3R-MoS2 was studied in revPBE, where its theoretical band gap equals 0.8 eV.
Within DFT-r2SCAN, cubic Ag1 Li2 Sn1 in F-43m, #216 is found to have a ΔE_f of -0.4 eV per atom.
monoclinic Co2 In1 Sb1 in P2_1, #4 was studied in DFT-r2SCAN, where its lattice parameter a equals 4.963 angstrom, its unit-cell edge length b equals 4.949 angstrom, its cell length c equals 5.017 angstrom, its crystallographic density D_x equals 9.569 g/cm^3, its average nearest-neighbor distance ⟨d_NN⟩ equals 2.527 angstrom and its ∠(a, c) of the conventional cell equals 93.50 °.
tetragonal O6 Ru1 Sr2 Ti1 in P4/mmm, #123 (+1.2% biaxial strain parallel to (100)) was studied in DFT-r2SCAN, where its magnetization M equals 0.2 μ_B/atom.
Within DFT-PBEsol, Si3Ge2Sn in P3m1 (+1% uniaxial strain along [0001]) is found to have a density of states within about 0.2 eV of the Fermi energy of 0.091 states/eV per atom.
Within PBE+D3(BJ), tetragonal I1 La1 O1 in P4/nmm, #129 is found to have an atomic volume of 26 Å³/atom. Experiment gives it a volume of 26.12 Å³/atom (diffraction).
Within DFT-PBEsol, tetragonal Hf1 O4 Zr1 in P-4m2, #115 (-1.5% biaxial strain parallel to (100)) (remark: without LO-TO splitting) is found to have a highest Γ-point phonon frequency of 667 cm-1.
Within PET-OMat-S (machine-learned potential), trigonal Li1 Na1 S2 in P3m1, #156 (biaxially strained by +1.5% in the (0001) plane, cell otherwise fixed) is found to have a strain energy E_s of 2.060 meV per atom and an average in-plane stress (σ_xx + σ_yy)/2 (tensile > 0) of 1.060 GPa.
Sn2ScNbO6 in P4/mmm was studied in SevenNet-0 (machine-learned potential) (remark: without LO-TO splitting), where its highest Γ-point phonon frequency equals 709 cm-1.
A two-dimensional (2D) nanosheet of In1 Sb1 Se1 Te2 was studied in DFT-PBEsol, where its lattice parameter a equals 4.151 angstrom, its average nearest-neighbor distance ⟨d_NN⟩ equals 2.907 angstrom and its vertical distance between the top and bottom atoms equals 6.746 angstrom.
Within DFT-PBEsol, alpha-NaAlO2 (remark: doubtful) is found to have a directionally averaged hole effective mass (harmonic mean) of 2.176 m_0.
Within DFT (LDA), CoAuCu2Sn4 in P2/m is found to have a density of states within about 0.2 eV of the Fermi energy of 0.499 states/eV per atom.